Calculated properties

ThOs2Si2 [I4/mmm] by PBEsol (remark: without LO-TO splitting) -> maximum zone-center phonon frequency (no LO-TO splitting) 398 cm-1
SnO₂ [P3₂21] by PBEsol (remark: without LO-TO splitting) -> maximum zone-center phonon frequency (no LO-TO splitting) 751 cm-1; vs observed: SnO2 (rutile (cassiterite), P42/mnm): highest zone-centre phonon 773 cm⁻¹ (Raman)
SnSi3Ge4 [Amm2], -3% biaxial strain in the (001) plane, other dimensions held by GFN1-xTB (tight binding) (remark: without LO-TO splitting) -> maximum zone-center phonon frequency (no LO-TO splitting) 378 cm-1
HfNbB₂ [Pmn2₁] by PET-OMAD-S (machine-learned potential) (remark: without LO-TO splitting) -> maximum zone-center phonon frequency (no LO-TO splitting) 614 cm-1
LaIr3Ge2 [P6/mmm], +1.5% uniaxial strain along [1-100] by PBEsol (remark: without LO-TO splitting) -> maximum zone-center phonon frequency (no LO-TO splitting) 271 cm-1
WN [P6₃mc], -3.6% (0001) biaxial strain, out-of-plane dimension fixed by PBEsol (remark: without LO-TO splitting) -> maximum zone-center phonon frequency (no LO-TO splitting) 816 cm-1
cubic NiO by r2SCAN (remark: doubtful; without LO-TO splitting) -> maximum zone-center phonon frequency (no LO-TO splitting) 404 cm-1; vs observed: highest zone-centre phonon 399 cm⁻¹ (at room temperature, by infrared reflectivity, on a single crystal)
WMoSe₄ [P-6m2], +3% (0001) biaxial strain, out-of-plane dimension fixed by GFN1-xTB (tight binding) (remark: without LO-TO splitting) -> maximum zone-center phonon frequency (no LO-TO splitting) 291 cm-1